[HSE06@PBE] AsAu2Na4Sb (Amm2), (100)-plane biaxial strain: +1.5%, cell clamped out of plane: calculated band gap = 0.76 eV
[LDA] N3Sc2Y (C2/m), uniaxial strain ε = +0.75% along [010]: longest distance from Sc to its first shell of neighbours = 2.292 Å, mean transverse strain = -0.151 %
[PBE+D3(BJ)] S3TeTi2 (P3m1): density = 4.418 g/cm³, mean distance to the nearest neighbour = 2.482 Å, lattice constant a = 3.365 Å, lattice constant c = 12.25 Å, mean distance from the Ti site to its 6 nearest neighbours = 2.520 Å
[r2SCAN] CdZnSSe (P3m1), +1.5% biaxial strain in the (0001) plane: lattice constant a = 4.120 Å, lattice constant c = 13.32 Å, density = 4.897 g/cm³, mean distance to the nearest neighbour = 2.465 Å, shortest distance from Zn to its first shell of neighbours = 2.332 Å, longest distance from Zn to its first shell of neighbours = 2.499 Å
[PET-MAD-S 1.6 (machine-learned potential)] Sc2InN3 (I4/mmm): energy of formation = -1.44 eV per atom
[PBE] GeN2OSi (P21): calculated band gap = 3.64 eV
[PBE] Cd5S4Se (Immm): density = 5.963 g/cm³, mean distance to the nearest neighbour = 2.743 Å, lattice constant a = 3.924 Å, lattice constant b = 5.559 Å, lattice constant c = 19.64 Å, mean distance from the Cd site to its 6 nearest neighbours = 2.778 Å
[RPBE] alpha-cobalt, starting from hexagonal close packing: density of states within about 0.2 eV of the Fermi level = 0.861 states/eV per atom, spin polarisation near the Fermi level = -65.84 %, largest spin moment on one atom = 1.631 μB [experiment: ordered moment 1.71 μB (powder, for Co)]
[PBE] AuAgSn2 (P-3m1): volume = 24.3 Å³ per atom
[PET-OMAD-S (machine-learned potential)] ZrTaSi2 (Pmmm): bulk modulus = 154 GPa
[r2SCAN] Cu2FeSe3 (P-6m2) (remark: not the ground state): density of states within about 0.4 eV of the Fermi level = 0.545 states/eV per atom, spin polarisation near the Fermi level = -53.97 %, largest spin moment on one atom = 3.134 μB
[r2SCAN] YSc2In2N5 (Cmcm): energy of formation = -1.21 eV per atom
[PBE] MnGeN2 (P3m1) (remark: not the ground state; doubtful): net moment = 0.60 μB per atom
[PBE] Ba2Cu3O7Sc (Pmmm) (remark: doubtful): density of states within about 0.4 eV of the Fermi level = 0.288 states/eV per atom
[LDA] NbO4V (I-4m2), -0.5% biaxial strain parallel to (100): calculated band gap = 0.00 eV
[RPBE] NaSSbTe (Pmm2), external pressure of 6 GPa: calculated band gap = 0.00 eV